Simulation summary

1. Cd2Ge2AsP3 (C2), Sc_Ge: a hydrogen-like model (on r2SCAN's band mass) (remark: a hydrogen-like estimate) defect's acceptor level, above the valence-band top 0.02 eV, defect's deepest level, from the nearer band edge 0.02 eV
2. (20-1) In5Bi2Te surface (Cm): RPBE surface energy 0.14 J/m2
3. Pb8In15AlO40 (Cm): HSE06 calculated band gap with spin-orbit coupling 1.67 eV
4. Bi2Te2S (Pnma): the study of doping limits (r2SCAN+rVV10, against HSE06's band edges) n-type doping limit below the conduction-band bottom -0.20 eV, p-type doping limit above the valence-band top 0.18 eV, higher doping limit 0.18 eV
5. ordered Hf0.75Zr0.25O2 (P-1), Na_i: the study of a defect (r2SCAN, against HSE06's band edges, with one trapped carrier's self-interaction removed) defect's formation energy in mid-gap, under the growth that favours it 1.07 eV, interstitial's formation energy in mid-gap, from its element 0.94 eV
6. Ge2BAs (I-42d): r²SCAN formation energy 0.04 eV/atom
7. MgPSe2S (C2/m): HSE06+D3 calculated least direct gap 3.10 eV, calculated band gap with spin-orbit coupling 3.06 eV, density 3.76 g/cm³, energy above competing phases 4 meV/atom
8. Gadox (Gd2O2S): HSE06 calculated least direct gap 4.34 eV; vs lab value: optical gap = 4.6 eV (roughly, at an unstated temperature)
9. (001) PdSO3 surface (P21/m): r²SCAN adsorption energy of whole H2 in r2SCAN -0.39 eV
10. Ca4Ta2O9 (P-3c1): r²SCAN formation energy -3.33 eV/atom
11. Cr7IrN16 (Amm2): r²SCAN formation energy -0.15 eV/atom
12. C15 ScAl2 (Fd-3m), (110) surface: r2SCAN+rVV10 work function 4.21 eV
13. TaFe4Ir (P3m1): r²SCAN net magnetic moment 1.72 μB/atom
14. Ga2SnO4 (P-62c): HSE06 calculated least direct gap 3.47 eV, density 5.12 g/cm³
15. HgCd4Ga2Se8 (P2): DD-RSH-CAM with spin-orbit coupling calculated excess of the least direct gap over the band gap by DD-RSH-CAM 0.00 eV
16. Mg2BiN (R-3m): r²SCAN net magnetic moment 0.00 μB/atom
17. orthorhombic LiMnO2: HSE06 largest atomic moment 3.25 μB, magnetisation 0.00 T, lead of parallel spins over the best other order -94 meV per magnetic atom; vs lab value: ordered moment = 3.69 μB (for Mn, at 11 K, by neutron diffraction, on a powder)
18. Ir2Si (Pnma): PBEsol density 17.12 g/cm³, energy above competing phases 33 meV/atom, states at Fermi level 0.48 per eV per atom; vs lab value: density = 17.066 g/cm³ (X-ray)
19. (10-12) C14 Ti2Ni3Si surface: r²SCAN adsorption energy of whole H2O in r2SCAN -1.03 eV
20. Ti2Re (P-3m1): RPBE (remark: +1.63 eV on another face) adsorption energy of H less that of N by RPBE 1.238 eV
21. BaPt(AsO4)2 (C2/m): r²SCAN bulk modulus 65 GPa
22. Bi3InTe6 (R3m), start: r²SCAN: G₀W₀@r2SCAN least direct gap by G0W0 from r2SCAN 0.99 eV, excess of the least direct gap over the band gap by G0W0 from r2SCAN 0.46 eV
23. MgCu3Au4 (I4/mmm), (114) surface: r²SCAN surface energy 1.05 J/m2
24. LiInO2 (R-3m): r²SCAN formation energy -1.93 eV/atom